Calculated properties

According to PBE, an atomically thin sheet of GaIn3Te4 (strained -3% along both in-plane axes) has an average in-plane stress σ2D (+ tensile, − compressive) of -1.926 N/m.
At the PBE level, Er4PrNi3Al12 (R-3m) shows a ΔEf of -0.34 eV atom⁻¹.
According to PBEsol, CoPt2NiSi4 (Pm) has a ΔEf of -0.70 eV atom⁻¹.
According to PBEsol, monoclinic HfO2 (P21/c) (at 2.5 GPa) has a theoretical direct band gap of 4.048 eV. Measurements on HfO2 (monoclinic, P21/c) at ambient pressure find a smallest direct gap of 5.61 eV (powder, 300 K, diffuse reflectance).
At the PBE+U level, BaNa2O12V4 (P4/mmm) shows a unit-cell edge length a of 8.147 Å and a cell parameter along the c axis of 5.665 Å.
According to PET-OMAD-S (machine-learned potential), AlInS3 (Cm) (remark: doubtful: it includes the strain energy of another functional's geometry) has a ΔEf of -0.78 eV atom⁻¹.
At the rVV10 level, AlAuBr4 (R-3m) shows a mean atomic volume of 26.5 A^3/atom.
At the r2SCAN level, Ru3W (Pm-3m) shows a bulk modulus B0 of 326 GPa.